Calculated properties

We ran SOGGA11-X on KIrS2 [R3m] (+3% uniaxial strain along [0001], other dimensions held) and found that its calculated electronic band gap is 4.35 eV. We ran DFT-r2SCAN on Fe2Ni2Ga [R-3m] (on the lattice of Fe2Ni2Al) and found that its calculated electronic band gap is 0.00 eV. In the lab, CdP2 (P43212) shows a band gap of 2.06 eV (single crystal, 300 K). We ran GW (G0W0@PBE) on CdP2 [I4122] and found that its calculated electronic band gap is 1.16 eV. When silver(III) oxide (Ag2O3) [Fdd2] (-3% biaxial strain in the (100) plane, other dimensions held) is calculated with r²SCAN0, the calculated electronic band gap is 2.88 eV. We ran N12-SX on D019 YMg3 and found that its calculated electronic band gap is 0.00 eV. We ran HSEsol on Hf2TiC2 [R-3m] and found that its calculated electronic band gap is 0.00 eV. We ran DFT-PBEsol on TaMo2 [Cmcm] (on the lattice of WMo2) and found that its calculated electronic band gap is 0.00 eV. When Ba2CuO2F [R-3m] (+2% biaxial strain in the (0001) plane, other dimensions held) is calculated with AM05, the calculated electronic band gap is 2.19 eV. We ran DFT-HSE06 on Ti3Cu2NiGaAl2 [Amm2] and found that its calculated electronic band gap is 0.00 eV. When GeSi2 [P3m1] (-1.2% uniaxial strain along [0001]) is calculated with HSEsol, the calculated electronic band gap is 0.93 eV. When MnMo4 [R-3m] is calculated with MS-PBEl (remark: not the ground state), the calculated electronic band gap is 0.00 eV. We ran v2-sregTM on NiAs-type VP [P63/mmc] (started as NiAs type) and found that its calculated electronic band gap is 0.00 eV. When zinc silicon nitride (ZnSiN2) [R-3m] (+1% uniaxial strain along [11-20]) is calculated with DSH, the calculated electronic band gap is 3.87 eV. When LuAl2Si2 [P-3m1] is calculated with DFT-HSE06, the calculated electronic band gap is 0.00 eV. When Zn2Mg2SeTe3 [R3m] (+2% uniaxial strain along [11-20]) is calculated with evGW@r²SCAN, the calculated electronic band gap is 3.00 eV. Measurements on MoTe2 (2H, P63/mmc) find a band gap of 0.88 eV (300 K, infrared measurement at ambient conditions). When 3R-molybdenum ditelluride [R3m] is calculated with mTASK, the calculated electronic band gap is 1.12 eV. When AlN (phase not stated) at ambient pressure is measured, the band gap is 6.2 eV (extrapolated to 0 K, Varshni fit). We ran DFT-r2SCAN on rock-salt aluminum nitride (at 5 GPa) and found that its calculated electronic band gap is 5.73 eV. When ScInGaAl [Pmmm] is calculated with DFT-r2SCAN, the calculated electronic band gap is 0.00 eV. When Pr2Ti2O5S2 [I4/mmm] is calculated with DFT-HSE06 (remark: doubtful), the calculated electronic band gap is 1.64 eV. When Sc2Se2Te [R-3m] is calculated with DFT-HSE06, the calculated electronic band gap is 1.75 eV. We ran DFT-HSE06 on Cs2TeCl4I2 [I4/mmm] (at 4.5 GPa) and found that its calculated electronic band gap is 1.85 eV. We ran mBJ on Lu2O2HF [R3m] and found that its calculated electronic band gap is 6.38 eV. We ran DFT-HSE06 on La4NiAl3 [Pmm2] and found that its calculated electronic band gap is 0.00 eV. We ran HISS+SOC on Na2PbCl6 [P-3m1] and found that its calculated electronic band gap is 3.49 eV. We ran MS-PBEl on AuNi3 [Pm-3m] and found that its calculated electronic band gap is 0.00 eV. When Al2Te2BrI [Cm] is calculated with r²SCAN+D3(BJ), the calculated electronic band gap is 2.22 eV. We ran OFR2 on Sc4Nb3Se [Cmmm] and found that its calculated electronic band gap is 0.00 eV. We ran DFT-HSE06 on calcium scandate (CaSc2O4) [Fd-3m] and found that its calculated electronic band gap is 5.57 eV. We ran SCAN on CsNaS [P-6m2] and found that its calculated electronic band gap is 2.35 eV. When Ag2CdGeTe2Se2 [C2] (+1.5% biaxial strain in the (100) plane, other dimensions held) is calculated with evGW0@r²SCAN, the calculated electronic band gap is 0.47 eV. When MnHg3Se4 [P-42m] is calculated with DFT-HSE06, the calculated electronic band gap is 0.65 eV. We ran WC on La2PdGa [P4/mmm] and found that its calculated electronic band gap is 0.00 eV.